DFT results

| Compound | Symmetry | Case | Method | ΔH_f [eV atom⁻¹] | experiment |
|---|---|---|---|---|---|
| SnCa4O5 | I4/m | - | r2SCAN+rVV10 | -2.79 | - |
| KAuBiBr | P-3m1 | - | optB86b-vdW | -0.56 | - |
| FeGdO3 perovskite | - | - | r2SCAN meta-GGA | -2.76 | formation enthalpy = -1370 kJ/mol (compiled experimental thermochemistry) |
| NbPuO5 | C2/m | - | r2SCAN meta-GGA | -2.90 | - |
| CdI | R3m | - | r2SCAN+rVV10 | -0.48 | - |
| CoAl(BO3)2 | R-3 | - | HSEsol | -2.43 | - |
| WSi2As2P2 | R3m | - | rev-vdW-DF2 | -0.17 | - |
| TiPrN2 | Pnma | - | r2SCAN meta-GGA | -1.67 | - |
| Mn3Ge | Cmcm | - | r2SCAN meta-GGA | -0.12 | - |
| SnNaTe2 | R-3m | - | r2SCAN+rVV10 | -0.58 | - |
| Ca3As2F4 | Pmm2 | - | r2SCAN meta-GGA | -3.08 | - |
| AlMo2Nb | P4_122 | - | r2SCAN meta-GGA | -0.27 | - |
| W3Sr5O14 | P2_1/c | - | r2SCAN+U | -2.85 | - |
| CeSr2O4 | Pnma | - | r2SCAN meta-GGA | -3.22 | - |
| V2Ta6LaSr7O24 | R32 | - | r2SCAN meta-GGA | -3.18 | - |
| w-BN | P63mc | - | HSEsol | -1.40 | formation enthalpy = -263.2 kJ/mol (powder, 298.15 K, fluorine bomb calorimetry) |
| Cd4CeSr4LiAs7 | R3m | ISPIN = 1 | r2SCAN meta-GGA | -1.02 | - |
| CuSeO3 | Pnma | - | r2SCAN+U | -0.86 | CuSeO3 (orthorhombic, Pbca): formation enthalpy = -431.5 kJ/mol (298 K) |
| ZnMgSbI | P-3m1 | - | r2SCAN meta-GGA | -0.57 | - |
| Al2CuAgS4 | I-42m | - | HSE06 hybrid DFT | -0.91 | - |
| TiWSi4 | P4/mmm | - | DFT (PBEsol) | -0.49 | - |
| LiNiAl4As2 | R-3m | - | r2SCAN meta-GGA | -0.59 | - |
| HfW3O8 | P3m1 | - | r2SCAN+U | -2.39 | - |
| ScBiO3 | R3c | - | HSEsol | -2.47 | - |